DFT results

## PtIr8 in I4/mmm, (101) surface, 10.4 Å thick film
MACE-MPA-0 (machine-learned potential) results
surface formation energy: 2.8 J m⁻²

## InZn2Rh4Mg in P4/mmm
rMS-RPBEl results
density of states within about 0.4 eV of the Fermi energy: 0.498 states/eV per atom

## Rh2NiAl3 in P4/mmm, (110) surface, 4.2 Å film
PET-MAD-S 1.6 (machine-learned potential) results
surface formation energy: 2.0 J m⁻²

## Hf2S in P-3m1, substitutional Mo on the Hf site, 1 out of 18
DFT (PBEsol) results
energy of substitution: 2.0 eV

## Cs2PtHgBr6 in I4/mmm, (100) surface, 11.7 Å film
hybrid DFT (HSE06) results
calculated VBM–CBM gap: 2.1 eV

## PtIrLa3 in C2/m
r²SCAN+SOC results
calculated VBM–CBM gap: 0.0 eV

## Bi3LiO4At2 in Amm2, (110) surface, 7.9 Å thick film
r²SCAN+D3(BJ) results
ionization potential: 4.5 eV

## BiSn2SbTe5 in Cm, (010) surface, 6.2 Å thick film
rSCAN results
ionization potential: 4.7 eV

## Pd6CoMn in P4/mmm
DFT (r2SCAN) results
density of states within about 0.4 eV of the Fermi energy: 0.771 states/eV per atom
spin polarisation near the Fermi level: -34.01 %
largest local spin magnetic moment μ_spin: 4.228 μB

## Ru7Sc4Ge6 in Im-3m, substitutional Si on the Ge site, 1 out of 12
DFT-LDA results
density of states within about 0.4 eV of the Fermi energy: 0.765 states/eV per atom

## ordered HfS0.5Se1.5, substitutional Te on the Se site (site 1 of 3) in a sheet, 1 out of 18
rev-vdW-DF2 results
E_vac − E_CBM: 5.2 eV

## Pt2Ta in I4/mmm, (110) surface, 4.8 Å thick film
DFT (r2SCAN) results
mean nearest-neighbour distance: 2.599 angstrom
slab thickness d between the centres of the outermost atoms: 2.284 angstrom
minimum nearest-neighbour distance: 2.599 angstrom

## CrBaSeO6 in C2
TPSSh results
calculated widest band gap in the vicinity of the Fermi level: 1.696 eV
calculated energy of the lowest unoccupied state relative to the highest occupied state: 1.696 eV
largest local spin magnetic moment μ_spin: 1.934 μB

## Nb6Zn7 in R-3m, Ga substituting for Zn (6-fold site), 1 in 28
DFT (PBEsol) results
density of states within about 0.4 eV of the Fermi energy: 0.643 states/eV per atom

## Bi2Pd3S2 in I213, neutral Pd antisite on the Bi site, 28-atom cell, μi = μi(pure element)
DFT (PBEsol) results
formation enthalpy: 1.4 eV

## RhIrLaAs2 in P4/nmm, (100) surface, 8.6 Å thick film
r²SCAN+D3(BJ)-ATM+SOC results
density of states within about 0.2 eV of the Fermi energy: 0.494 states/eV per atom

## InAu2BSe4 in I-4
SCAN+rVV10 results
ΔHf: -0.1 eV atom⁻¹

## Ni2Co5 in C2/m
EAM (force field) results
G_Hill: 95.76 GPa
Hill-averaged Young's modulus: 250.9 GPa
Poisson's ratio νH in the Hill approximation: 0.310
polycrystalline longitudinal sound velocity: 6.470 km s⁻¹
shear sound speed (polycrystalline): 3.395 km s⁻¹
Debye temperature derived from elastic moduli: 497.0 K

## LuOBr in R-3m, sheet, 2 layers
MS0 results
calculated lowest direct band-gap energy E_dir: 4.599 eV

## Li2O in P42/mnm
PET-OMAD-S (machine-learned potential) results
mean atomic volume: 9 Å^3/atom
experiment: Li2O (Fm-3m): volume 8.19 Å³/atom (diffraction)

## IrTaSi in Pnma, substitutional Pb on the Ta site, 1 out of 8
DFT-LDA results
density of states within about 0.4 eV of the Fermi energy: 0.414 states/eV per atom

## ordered ScSe0.5S0.5 in R3m
r²SCAN+rVV10 results
mean atomic volume: 19 Å^3/atom

## Bi2InSe4 in R-3m, atomically thin sheet, 2L
v2-sregTM results
work function φ: 4.9 eV

## Ti5Si4 in P41212, substitutional Al on the Si site (site 2 of 2), 1 out of 16
hybrid DFT (HSE06) results
energy of substitution: 1.4 eV

## GaInPSb in Cm, substitutional Cd on the In site (next to 1 P and 3 Sb), 1 out of 9
MACE-MPA-0 (machine-learned potential) results
energy of substitution: 0.2 eV

## IrLu6Te2 in P-62m
hybrid DFT (HSE06) results
density of states within about 0.4 eV of the Fermi energy: 0.665 states/eV per atom
largest normal-mode wavenumber at the simulation cell's Brillouin-zone center: 135.1 cm-1

## hexagonal NbB2
DFT (r2SCAN) results
density of states within about 0.4 eV of the Fermi energy: 0.330 states/eV per atom

## Be3N2, slab model of the (10-10) surface, thickness ≈ 7 Å, Mg substituted for the outermost Be
DFT (PBEsol) results
ionization potential: 3.4 eV

## ordered GeS0.5Se0.5 in P3m1
hybrid DFT (HSE06) results
density of states within about 0.4 eV of the Fermi energy: 0.024 states/eV per atom

## ordered Hf0.75Ti0.25Se2 in P2/m, atomically thin sheet, 2L
HSEsol results
calculated VBM–CBM gap: 0.7 eV

## CaZn2AlSi in I-4m2
DFT-LDA results
density of states within about 0.4 eV of the Fermi energy: 0.232 states/eV per atom

## SnZnCu2S4 in I-4, substitutional Se on the Zn site, 1 out of 4
hybrid DFT (HSE06) results
calculated widest band gap in the vicinity of the Fermi level: 1.368 eV
calculated energy of the lowest unoccupied state relative to the highest occupied state: 1.368 eV